Computed values

We ran PBEsol+D3 on In3AlO6 [No. 146] and found that its ΔHf is -2.02 eV per atom.

When GaAl2InAs3Sb [No. 8] is calculated with PBEsol, the ΔHf is -0.26 eV per atom.

We ran PBE on SnZn2GeN4 [No. 7] and found that its ΔHf is -0.15 eV per atom.

Experimentally, SnO (romarchite, P4/nmm) has a formation enthalpy of -280.71 kJ/mol. We ran r²SCAN on tin monoxide [No. 31] (remark: doubtful: it includes the strain energy of another functional's geometry) and found that its ΔHf is -1.33 eV per atom.

We ran PET-OMAD-S (machine-learned potential) on In2SrAs2 [No. 194] and found that its ΔHf is -0.61 eV per atom.

When Sn3SiGe2C2 [Cmm2] is calculated with r²SCAN, the ΔHf is 0.56 eV per atom.

When Ge2P2Te [P-3m1] is calculated with LDA, the ΔHf is 0.10 eV per atom.

We ran MACE-MPA-0 (machine-learned potential) on Zn2HgCd2Te5 [No. 8] and found that its ΔHf is -0.42 eV per atom.

When lithium antimonate [No. 148] is calculated with PBEsol, the ΔHf is -1.78 eV per atom.

We ran PET-OMat-S (machine-learned potential) on Sn2Ge2SeTe3 [No. 8] and found that its ΔHf is -0.22 eV per atom.

We ran PBE on Li2GaAlO4 [C2/m] (remark: doubtful: it includes the strain energy of another functional's geometry) and found that its ΔHf is -2.33 eV per atom.

When CuSnO2 [No. 99] is calculated with MACE-MPA-0 (machine-learned potential) (remark: doubtful: it includes the strain energy of another functional's geometry), the ΔHf is -0.94 eV per atom.

We ran MACE-MPA-0 (machine-learned potential) on ZrCoNiSi2 [I-4m2] and found that its ΔHf is -0.81 eV per atom.

When Ni2GeSi [No. 4] is calculated with PBE, the ΔHf is -0.26 eV per atom.

We ran revPBE on Co4AgCuNa2O8 [No. 2] and found that its ΔHf is -0.87 eV per atom.

We ran r²SCAN on a 2D sheet of Sn2SSe3 [No. 11] (1-layer-thick film) (remark: doubtful: it includes the strain energy of another functional's geometry) and found that its ΔHf is -0.43 eV per atom.

We ran SevenNet-l3i5 (machine-learned potential) on ZnMgO2 [No. 123] and found that its ΔHf is -2.00 eV per atom.

We ran PBEsol on ScInN2 [P4/mmm] (remark: doubtful: it includes the strain energy of another functional's geometry) and found that its ΔHf is -0.90 eV per atom.

When LiBiO3 [R-3c] is calculated with r²SCAN (remark: doubtful: it includes the strain energy of another functional's geometry), the ΔHf is -1.34 eV per atom.

When MgBC [No. 187] is calculated with PBE (remark: doubtful: it includes the strain energy of another functional's geometry), the ΔHf is 0.00 eV per atom.

We ran AM05 on PbGeO4 [No. 31] and found that its ΔHf is -1.05 eV per atom.

We ran PBE on CaZn4Pd [Cmmm] and found that its ΔHf is -0.40 eV per atom.

When Pt7NiGeSi7 [No. 6] is calculated with PBE, the ΔHf is -0.62 eV per atom.

When SnTiSr2O6 [No. 87] is calculated with PBEsol, the ΔHf is -2.78 eV per atom.

When In2NP [No. 156] is calculated with PBE, the ΔHf is 0.10 eV per atom.

Measurements on YTaO4 (P2/c) find a formation enthalpy of -2067 kJ/mol (M' monoclinic, powder, 298 K, oxide melt solution calorimetry with literature oxide enthalpies). When M'-YTaO4 [P2/c] is calculated with r²SCAN (remark: doubtful: it includes the strain energy of another functional's geometry), the ΔHf is -3.60 eV per atom.

When a 2D sheet of In8I5Cl3 is calculated with PBE, the ΔHf is -0.64 eV per atom.

When a 2D sheet of ZrHfS2Se2 [No. 8] (1-layer-thick film) is calculated with r²SCAN (remark: doubtful: it includes the strain energy of another functional's geometry), the ΔHf is -1.68 eV per atom.

When a 2D sheet of Al2TeSe is calculated with r2SCAN+D4 (remark: doubtful: it includes the strain energy of another functional's geometry), the ΔHf is -0.57 eV per atom.

When molybdenum tetraboride [No. 71] is calculated with PBE, the ΔHf is -0.18 eV per atom.

When In2AlCu3O6 [No. 12] is calculated with PBE+D3 (remark: doubtful: it includes the strain energy of another functional's geometry), the ΔHf is -1.40 eV per atom.

When TaScBa2O6 [No. 38] is calculated with PBE, the ΔHf is -3.12 eV per atom.